Simulation summary

| Crystal | Symmetry | Theory | Result | measured |
|---|---|---|---|---|
| Na2Rh2F13 | P1, triclinic | r2SCAN | E_form -1.86 eV per atom | - |
| LaSiP3 | P21 | r2SCAN | net spin moment 0.00 Bohr magnetons per atom | - |
| BiF5 | C222_1, orthorhombic | r2SCAN+D4 | volume per atom 14.4 Å^3/atom | BiF5 (I4/m): volume 15.26 Å³/atom (diffraction) |
| SrSnN2 | I-42d, tetragonal | PBE0 | theoretical band gap 2.92 eV | - |
| NaZnP | P4/nmm, tetragonal | an optimally tuned hybrid (PBE-based, with a spin-orbit correction) | theoretical energy difference ΔEg between the smallest direct and fundamental band gaps using the optimally tuned (OT) hybrid 0.00 eV | - |
| K2ThF6 | P-31m | PBE0 | theoretical minimum direct energy gap 9.31 eV; crystallographic density Dx 3.75 g/cm3; formation energy ΔEcp relative to the most competing phases 71 meV atom⁻¹ | K2ThF6 (hexagonal, P-62m): density 4910 kg/m³ |
| AlB2-type VB2 | P6/mmm | PBE | theoretical band gap 0.00 eV | band gap 0 eV (a metal, no gap) |
| tetragonal BiOI | P4/nmm, tetragonal | DD-r2SCANH with spin-orbit coupling | theoretical band gap 2.21 eV | band gap 1.89 eV (298 K, indirect, optical absorption) |
| MnCoP | P4/nmm, tetragonal | r2SCAN+rVV10 | volume per atom 11.4 Å^3/atom | MnCoP (Pnma): volume 11.64 Å³/atom (diffraction) |
| CsCuUSe3 | Cmcm, orthorhombic | r2SCAN+rVV10 | crystallographic density Dx 6.42 g/cm3; formation energy ΔEcp relative to the most competing phases -109 meV atom⁻¹; E_coh per atom 4.52 eV per atom | - |
| GdGaTeO6 | P-31c, trigonal | PBE | volume per atom 12.9 Å^3/atom | - |
| TlFeBr3 | Pnma, orthorhombic | r2SCAN+U | E_form -0.91 eV per atom | - |
| KMoF4 | C2, monoclinic | r2SCAN | net spin moment 0.00 Bohr magnetons per atom | - |
| LuZrNi2P2 | P6_3/mmc, hexagonal | r2SCAN | E_form -1.27 eV per atom | - |
| SrMnHf2O6 | Cmcm, orthorhombic | r2SCAN+U | ferromagnetic stabilization energy relative to the lowest competing magnetic order -6 meV per magnetic atom | - |
| FeNi | Pm-3m, cubic | r2SCAN | maximum local magnetic moment 3.11 Bohr magnetons; saturation magnetization 1.93 T; absolute DOS spin polarization at EF 78 %; ferromagnetic stabilization energy relative to the lowest competing magnetic order 44 meV per magnetic atom | Fe0.5Ni0.5 (alloy, Fm-3m): ordered moment 2.54 μB (single crystal, for Fe, 300 K, disordered, neutron scattering); FeNi (fcc, Fm-3m): saturation magnetisation 1.6 T |